Calculated properties

DFT-PBE predicts that ordered PbS0.5Se0.25Te0.25 (space group R3m, #160) (-3% (0001) biaxial strain) has an average volume per atom of 29 A^3/atom. DFT-PBEsol gives ErNi4In (space group F-43m, #216) an average volume per atom of 14 A^3/atom. DFT (LDA) predicts that PI3 (space group R-3) (remark: doubtful) has an electron effective mass of 1.35 m0. DFT-PBE gives LuFePt (space group Imma, #74) (in the GdFePt lattice) a mean NN distance of 2.751 Å and an average Lu-site bond length (16 nearest neighbors) of 3.168 Å. CHGNet 0.3.0 (machine-learned potential) predicts that SrCaAl2O6 (space group P4/mmm) has an isotropic shear modulus μ (Hill approximation) of 49.91 GPa, a VRH-averaged elastic modulus E of 133.1 GPa, an elastic constant C11 of 201.9 GPa, an elastic constant C12 of 111.3 GPa, an elastic constant C13 of 87.65 GPa and an elastic constant C33 of 221.8 GPa. DFT-PBEsol predicts that Sr2TiFeO6 (space group P4/mmm, #123) has an average volume per atom of 11 A^3/atom. vdW-DF-cx predicts that 2H-MoTe2 (space group P63/mmc) (-2% uniaxial strain along [11-20]) has an average volume per atom of 25 A^3/atom. Measurements on unstrained MoTe2 (P63/mmc) find a volume of 24.96 Å³/atom (diffraction). revPBE predicts that cubic hafnium oxide has an average volume per atom of 11 A^3/atom. Experimentally, it has a volume of 11.15 Å³/atom (diffraction).